First-principles data

HSE06 run on monoclinic Ta₂O₅ (space group C2/m) (remark: doubtful: a label or description may not fit the structure that was computed) finished: calculated minimum vertical band gap = 4.815 eV [expt.: Ta2O5 (Amm2): band gap 4.0 eV (powder, diffuse reflectance)]
HSE06 run on tetragonal Ga₃InN₄ (space group P4̄m2) finished: calculated minimum vertical band gap = 2.034 eV [expt.: Ga3InN4 (alloy, P63mc): band gap 2.55 eV (film, 105 nm, 295 K, optical transmission)]